Simulation summary

When trigonal MgZn3O4 (space group P3m1, No. 156) is calculated with PET-OMat-S (machine-learned potential), the volume per atom is 12.4 A^3/atom. We ran PBEsol on tetragonal SrAl2PbO6 (space group P4/mmm, No. 123) (at 3 GPa) and found that its volume per atom is 10.5 A^3/atom. When NbSb2O6 (space group Pbca) is calculated with SevenNet-l3i5 (machine-learned potential), the volume per atom is 14.4 A^3/atom. When rock-salt BaSe (space group Fm-3m) is calculated with MS2, the volume per atom is 36.3 A^3/atom. Experiment gives it a volume of 35.94 Å³/atom (diffraction). When SiO2 (space group P3121) (at 9 GPa) is calculated with rigid-ion Morse (force field), the volume per atom is 10.9 A^3/atom. As measured, SiO2 (P3221) at ambient pressure has a volume of 12.55 Å³/atom (diffraction). We ran PBEsol on klockmannite CuSe (at 3 GPa) and found that its volume per atom is 18.8 A^3/atom. Experimentally, CuSe (P63/mmc) at ambient pressure has a volume of 19.31 Å³/atom (diffraction). We ran SevenNet-l3i5 (machine-learned potential) on triclinic KMoS2 (space group P-1, No. 2) (-1% uniaxial strain along [100]) and found that its volume per atom is 19.8 A^3/atom. We ran SevenNet-l3i5 (machine-learned potential) on Cr3Si-type V3As and found that its volume per atom is 13.3 A^3/atom. When tetragonal LiCoF4 (space group I4_1/amd, No. 141) is calculated with PBE, the volume per atom is 12.9 A^3/atom. In experiments on LiCoF4 (P21/c), the volume is 10.61 Å³/atom (diffraction). When trigonal InScO3 (space group P3m1, No. 156) (+1.2% biaxial strain in the (11-20) plane) is calculated with MACE-MPA-0 (machine-learned potential), the volume per atom is 12.4 A^3/atom. We ran PBEsol on hexagonal ZrN (space group P6_3/mmc, No. 194) (+1.6% biaxial strain in the (0001) plane) and found that its volume per atom is 12.1 A^3/atom. When unstrained ZrN (Fm-3m) is measured, the volume is 11.99 Å³/atom (diffraction). We ran PBEsol on half-Heusler VNiAs (space group F-43m) and found that its volume per atom is 14.2 A^3/atom. When tetragonal Ga4AlN5 (space group I-4m2, No. 119) (+0.75% biaxial strain in the (100) plane) is calculated with GFN1-xTB (tight binding), the volume per atom is 12.9 A^3/atom. When orthorhombic HfMoTiN3 (space group Imm2, No. 44) is calculated with SevenNet-0 (machine-learned potential), the volume per atom is 10.5 A^3/atom. When rhombohedral CoPd (space group R-3m, No. 166) is calculated with EAM (force field), the volume per atom is 13.2 A^3/atom. When Ge2Si (space group P3m1) is calculated with PBEsol, the volume per atom is 21.9 A^3/atom.